dysprosium copper nickel germanide DyCuNiGe2 in I-4m2, -1.5% uniaxial strain along [100] by DFT (PBEsol) → volume 15.9 Å³ per atom
TiRh2Al5 intermetallic in Cm by SevenNet-l3i5 (machine-learned potential) → volume 14.9 Å³ per atom
chromium nickel phosphide CrNi6P in P4/mmm by MACE-MPA-0 (machine-learned potential) → volume 11.0 Å³ per atom
NbSn3S5Se3 in Cm, at 0.5 GPa by DFT (PBEsol) → volume 23.6 Å³ per atom
lithium zinc gallium oxide LiZn2GaO4 in I-42m by MACE-MPA-0 (machine-learned potential) → volume 11.8 Å³ per atom
SrNiIn intermetallic in Pnma by r2SCAN+rVV10 → volume 22.8 Å³ per atom
ZrPd2Ga in Fm-3m by DFT (r2SCAN) → volume 16.5 Å³ per atom
orthorhombic tungsten(VI) oxide in Pbcn by hybrid DFT (HSE06) → volume 13.8 Å³ per atom; vs observed: WO3 (P21/c): volume = 13.24 Å³/atom (diffraction)
NiPd3Au3Al intermetallic in C2 by DFT (r2SCAN) → volume 15.2 Å³ per atom
Hf2NiAl3 intermetallic in R-3m by DFT (r2SCAN) → volume 16.1 Å³ per atom
HfAuZn4 intermetallic in P6/mmm, -1.6% uniaxial strain along [0001] by MACE-MPA-0 (machine-learned potential) → volume 16.1 Å³ per atom
lanthanum nickel indium silicide La2Ni4InSi3 in P-4m2, -3% uniaxial strain along [100] by DFT (PBEsol) → volume 16.5 Å³ per atom
copper scandium fluoride CuScF4 in P-43m, at 4 GPa by DFT (r2SCAN) → volume 14.9 Å³ per atom
tungsten titanium oxide WTi3O8 in Immm by MACE-MPA-0 (machine-learned potential) → volume 11.1 Å³ per atom
V2MoSn intermetallic in Ama2 by DFT (r2SCAN) → volume 15.5 Å³ per atom
CaMn2P2 in I4/mmm, +1% biaxial strain in the (001) plane by MACE-MPA-0 (machine-learned potential) → volume 15.0 Å³ per atom